{"compound": "CsSc2AsS2", "space_group": "P-3m1", "method": "r²SCAN", "volume [Å3/atom]": 24.2}
{"compound": "CdPbBi2 intermetallic", "space_group": "P-6m2", "method": "GGA-PBEsol", "volume [Å3/atom]": 31.9}
{"compound": "Ra3AsI3", "space_group": "I4132", "method": "r2SCAN+rVV10", "volume [Å3/atom]": 49.7}
{"compound": "MgAlPSe", "space_group": "Pmn21", "method": "r2SCANh", "volume [Å3/atom]": 23.1}
{"compound": "PbS2O3", "space_group": "P-1", "method": "GGA-PBE", "volume [Å3/atom]": 17.9, "measured": "PbS2O3 (Pbca): volume = 16.67 Å³/atom (293 K, diffraction)"}
{"compound": "nickel telluride (NiTe2)", "space_group": "Pa-3", "method": "r²SCAN", "volume [Å3/atom]": 22.6, "measured": "NiTe2 (P-3m1): volume = 22.94 Å³/atom (diffraction)"}
{"compound": "LiMg3Sn2 intermetallic", "space_group": "Pn-3m", "method": "GGA-PBE", "volume [Å3/atom]": 25.9}
{"compound": "rubidium europium gadolinium fluoride (RbEuGdF6)", "space_group": "P-3", "method": "GGA-PBE", "volume [Å3/atom]": 17.2}
{"compound": "silver bismuth chloride (AgBiCl6)", "space_group": "R-3", "method": "r²SCAN", "volume [Å3/atom]": 27.1}
{"compound": "potassium niobium vanadium oxide (KNbV2O8)", "space_group": "C2/m", "method": "r2SCAN+rVV10", "volume [Å3/atom]": 15.9}
{"compound": "silver cobalt fluoride (Ag3CoF6)", "space_group": "C2/m", "method": "r2SCAN+U", "volume [Å3/atom]": 13.4}
{"compound": "sodium hafnium nitride (NaHf2N3)", "space_group": "I4/mmm", "method": "r²SCAN", "volume [Å3/atom]": 14.9}